Calculations on Pb incorporated on the Ga sublattice in ScIn2GaO6 (space group R3) (1 of 4 replaced) with DFT (r2SCAN) yield a highest spin moment of any atom of 0.132 μB.

With DFT (PBEsol), we obtain for the (11-20) facet of CeNiAs (space group P63/mmc) (4.0 Å thick film) a highest spin moment of any atom of 0.779 μB.

Measurements on NiI2 (R-3m) find an ordered moment of 1.6 μB (for Ni, at 4.2 K). Calculations on CdCl2-type nickel(II) iodide (space group R-3m) with vdW-DF-cx yield a highest spin moment of any atom of 1.192 μB.

Calculations on Cr2SbTe (space group P-6m2) with HSEsol yield a highest spin moment of any atom of 3.585 μB.

With DFT (PBE), we obtain for N incorporated on the O sublattice (site 3 of 3) in GeSi3O8 (space group Cmmm) (12.5% N-doped) (remark: doubtful) a highest spin moment of any atom of 0.299 μB.

Calculations on Ti3VO8 (space group Cm) with DFT-LDA yield a highest spin moment of any atom of 0.620 μB.

Calculations on the (11-20) facet of NaCrSSe (space group R3m) (7.4 Å thick film) with DFT-LDA yield a highest spin moment of any atom of 3.004 μB.

With PBE+D3(BJ), we obtain for As incorporated on the S sublattice (site 7 of 7) in Sn4S7Se (space group Pm) (1 of 14 replaced) a highest spin moment of any atom of 0.220 μB.

With DFT-LDA, we obtain for a nanosheet of CeLaTe6 (space group Amm2) (1-layer) a highest spin moment of any atom of 0.529 μB.

With hybrid DFT (HSE06), we obtain for TiTaO4 (space group I41md) a highest spin moment of any atom of 0.672 μB.

Calculations on the (0 0 1) facet of vanadium(II) fluoride (VF2) (space group P42/mnm) (6.6 Å thick film) with DFT (PBE) yield a highest spin moment of any atom of 2.745 μB.

With rSCAN, we obtain for a sheet of GeCrTe3 a highest spin moment of any atom of 3.230 μB.

Calculations on MnNiTi2O6 (space group R3) with DFT (r2SCAN) yield a highest spin moment of any atom of 3.999 μB.

Calculations on Mo incorporated on the Sb sublattice in NaLiSbNbO6 (space group R3) (1 of 4 replaced) with DFT (PBE) (remark: doubtful) yield a highest spin moment of any atom of 0.357 μB.

With DFT (PBEsol), we obtain for a neutral Si vacancy in Mg2SnSiN4 (space group I-4) (simulation box of 40 atoms) (remark: doubtful) a highest spin moment of any atom of 0.537 μB.

With WC, we obtain for SrCaTiMnO6 (space group Pmmm) a highest spin moment of any atom of 2.539 μB.